We ran DFT (PBE) on PbZrO3 (space group Amm2) (-0.8% uniaxial strain along [100]) and found that its lattice parameter a is 4.120 angstrom, its cell parameter along the b axis is 5.929 angstrom, its c is 6.083 angstrom, its density is 7.743 g/cc, its average nearest-neighbor distance ⟨d_NN⟩ is 2.101 angstrom and its shortest Pb nearest-neighbour distance is 2.364 angstrom. In the lab, PbZrO3 (Amm2) shows a = 4.134, b = 5.89, c = 5.897 Å (diffraction, on the paper's own axes). In the lab, unstrained PbZrO3 (Pbam) shows a density of 8.3 g/cm³.
We ran DFT (PBE) on NaLi3H4 (space group Pmmm) (-0.75% biaxial strain in the (100) plane) and found that its lattice parameter a is 2.983 angstrom, its cell parameter along the b axis is 4.240 angstrom, its c is 6.006 angstrom, its density is 1.046 g/cc, its average nearest-neighbor distance ⟨d_NN⟩ is 2.045 angstrom and its shortest Li nearest-neighbour distance is 1.993 angstrom.
When W₂NiAl₅ (space group No. 123) is calculated with DFT (PBEsol), the lattice parameter a is 3.742 angstrom, the c is 8.158 angstrom, the density is 8.161 g/cc and the average nearest-neighbor distance ⟨d_NN⟩ is 2.646 angstrom.
When Fe5B2Si (space group I4/mcm) (+1.5% uniaxial strain along [001]) is calculated with DFT (PBE), the lattice parameter a is 5.505 angstrom, the c is 10.49 angstrom, the density is 6.874 g/cc, the average nearest-neighbor distance ⟨d_NN⟩ is 2.108 angstrom, the shortest Fe nearest-neighbour distance is 2.151 angstrom and the distance from iron to the furthest atom in its first coordination sphere is 2.622 angstrom. In the lab, unstrained Fe5B2Si (tetragonal Cr5B3 type, I4/mcm) shows a = 5.541, c = 10.339 Å (20 K, powder XRD).
We ran DFT (PBE) on h-TiAl₂ (+0.75% uniaxial strain along [001]) and found that its lattice parameter a is 3.926 angstrom, its cell parameter along the b axis is 12.13 angstrom, its c is 4.036 angstrom, its density is 3.518 g/cc, its average nearest-neighbor distance ⟨d_NN⟩ is 2.730 angstrom and its shortest Ti nearest-neighbour distance is 2.729 angstrom. Experiment gives TiAl2 (Cmmm) a = 3.959, b = 12.094, c = 4.032 Å (diffraction, on the paper's own axes). Experiment gives unstrained TiAl2 (I41/amd) a density of 3.512 g/cm³ (X-ray density).
When CdZn4S4Te (space group R3m) (-1% biaxial strain in the (0001) plane) is calculated with DFT (PBE), the lattice parameter a is 3.979 angstrom, the c is 49.87 angstrom, the density is 4.588 g/cc, the average nearest-neighbor distance ⟨d_NN⟩ is 2.400 angstrom, the shortest Zn nearest-neighbour distance is 2.337 angstrom and the distance from zinc to the furthest atom in its first coordination sphere is 2.655 angstrom.
When CsCl-type AlRu is calculated with DFT (PBE), the lattice parameter a is 3.003 angstrom, the density is 7.849 g/cc and the average nearest-neighbor distance ⟨d_NN⟩ is 2.601 angstrom. As measured, AlRu (Pm-3m) has a = 2.992 Å (quoted from Fleischer et al.) and a density of 7.87 g/cm³ (CsCl type (B2), theoretical density).
When tetragonal molybdenum monoboride is calculated with DFT (PBE), the lattice parameter a is 3.123 angstrom, the c is 17.00 angstrom, the density is 8.554 g/cc and the average nearest-neighbor distance ⟨d_NN⟩ is 2.094 angstrom. Measurements on it find a = 3.11, c = 16.95 Å (tetragonal) and a density of 8670 kg/m³, or 8.67 g/cm³ (tetragonal).
When Ba₃CoPtO₆ (space group No. 15) is calculated with PBE+U, the lattice parameter a is 9.688 angstrom, the cell parameter along the b axis is 10.14 angstrom, the c is 7.050 angstrom and the β (conventional cell) is 93.70 degrees.
When Li2Cu3MnF8 (space group R-3m) is calculated with PBE+U, the lattice parameter a is 6.197 angstrom and the c is 15.55 angstrom.
We ran DFT (PBE) on GeSi3O8 (space group P3m1) and found that its lattice parameter a is 5.362 angstrom, its c is 8.783 angstrom, its density is 2.163 g/cc and its average nearest-neighbor distance ⟨d_NN⟩ is 1.623 angstrom.
We ran DFT (PBE) on Er₃Mn₄Co₅Pb₆ (space group No. 65) and found that its lattice parameter a is 9.802 angstrom, its cell parameter along the b axis is 17.10 angstrom and its c is 4.399 angstrom.
We ran DFT (PBE) on Ca₂SeTe (space group No. 166) and found that its lattice parameter a is 4.365 angstrom, its c is 21.48 angstrom, its density is 4.031 g/cc, its average nearest-neighbor distance ⟨d_NN⟩ is 3.059 angstrom, its shortest Ca nearest-neighbour distance is 3.025 angstrom and its distance from calcium to the furthest atom in its first coordination sphere is 3.160 angstrom.
When copper diphosphide (space group No. 14) (+0.5% biaxial strain in the (010) plane) is calculated with DFT (PBE), the lattice parameter a is 5.833 angstrom, the cell parameter along the b axis is 4.806 angstrom, the c is 7.580 angstrom, the density is 4.247 g/cc, the average nearest-neighbor distance ⟨d_NN⟩ is 2.232 angstrom and the shortest Cu nearest-neighbour distance is 2.268 angstrom. Measurements on CuP2 (P21/c) find a = 5.8, b = 4.806, c = 7.526 Å (X-ray diffraction, on the paper's own axes). Measurements on unstrained CuP2 (P21/c) find a density of 4.2 g/cm³.
We ran DFT (PBEsol) on diruthenium phosphide (space group No. 62) (+0.5% biaxial strain in the (001) plane) and found that its lattice parameter a is 5.855 angstrom, its cell parameter along the b axis is 3.856 angstrom, its c is 6.889 angstrom, its density is 9.957 g/cc, its average nearest-neighbor distance ⟨d_NN⟩ is 2.268 angstrom and its shortest Ru nearest-neighbour distance is 2.256 angstrom. In the lab, Ru2P (Pnma) shows a = 5.902, b = 3.859, c = 6.896 Å (diffraction, on the paper's own axes). In the lab, unstrained Ru2P (Pnma) shows a density of 9.855 g/cm³ (x-ray).
We ran DFT (PBEsol) on dolomite-type BaB₂TiO₆ (space group No. 148) (+1% uniaxial strain along [0001]) and found that its lattice parameter a is 5.018 angstrom, its c is 16.47 angstrom, its density is 4.201 g/cc, its average nearest-neighbor distance ⟨d_NN⟩ is 1.571 angstrom, its shortest O nearest-neighbour distance is 1.376 angstrom and its distance from oxygen to the furthest atom in its first coordination sphere is 1.376 angstrom. As measured, unstrained BaB2TiO6 (R-3) has a = 5.021, c = 16.384 Å (diffraction).
We ran PBE+U on GdAsP2 (space group C2/m) and found that its lattice parameter a is 11.01 angstrom, its cell parameter along the b axis is 7.470 angstrom, its c is 8.064 angstrom and its β (conventional cell) is 101.0 degrees.
We ran DFT (PBEsol) on BaMoS₃ (space group No. 194) (-1.6% biaxial strain in the (11-20) plane) and found that its lattice parameter a is 6.581 angstrom, its c is 5.664 angstrom, its density is 5.078 g/cc, its average nearest-neighbor distance ⟨d_NN⟩ is 2.590 angstrom, its shortest S nearest-neighbour distance is 2.410 angstrom and its distance from sulfur to the furthest atom in its first coordination sphere is 2.421 angstrom.
We ran DFT (PBEsol) on Au₃Cd₂ (space group No. 12) (+1% uniaxial strain along [010]) and found that its lattice parameter a is 9.089 angstrom, its cell parameter along the b axis is 4.189 angstrom, its c is 6.444 angstrom, its density is 15.10 g/cc, its average nearest-neighbor distance ⟨d_NN⟩ is 2.874 angstrom and its shortest Cd nearest-neighbour distance is 2.871 angstrom.
We ran PBE+D3(BJ) on Mo₂S₃Te (space group No. 156) (P3m1 order with 20% unlike pairs) and found that its lattice parameter a is 3.230 angstrom, its c is 12.46 angstrom, its density is 6.131 g/cc and its average nearest-neighbor distance ⟨d_NN⟩ is 2.458 angstrom.
We ran r2SCAN+D3(BJ) on Sn₅MgO₆ (space group No. 99) (at 6 GPa) and found that its lattice parameter a is 3.769 angstrom, its c is 12.81 angstrom, its density is 6.513 g/cc, its average nearest-neighbor distance ⟨d_NN⟩ is 2.130 angstrom, its shortest Mg nearest-neighbour distance is 1.939 angstrom and its distance from magnesium to the furthest atom in its first coordination sphere is 1.939 angstrom.
We ran DFT (PBEsol) on YSc₂AlN₄ (space group No. 8) (-1% biaxial strain in the (001) plane) and found that its lattice parameter a is 10.41 angstrom, its cell parameter along the b axis is 3.133 angstrom, its c is 5.606 angstrom, its density is 4.803 g/cc, its average nearest-neighbor distance ⟨d_NN⟩ is 2.138 angstrom and its shortest Sc nearest-neighbour distance is 2.155 angstrom.
When TiSi2C3 (space group P3m1) is calculated with DFT (PBE), the lattice parameter a is 3.165 angstrom, the c is 15.73 angstrom, the density is 3.407 g/cc and the average nearest-neighbor distance ⟨d_NN⟩ is 1.925 angstrom.
We ran r2SCAN meta-GGA on CoNiPAs (space group Pmm2) and found that its lattice parameter a is 3.475 angstrom, its cell parameter along the b axis is 4.953 angstrom, its c is 5.988 angstrom, its density is 7.203 g/cc, its average nearest-neighbor distance ⟨d_NN⟩ is 2.324 angstrom and its shortest Co nearest-neighbour distance is 2.287 angstrom.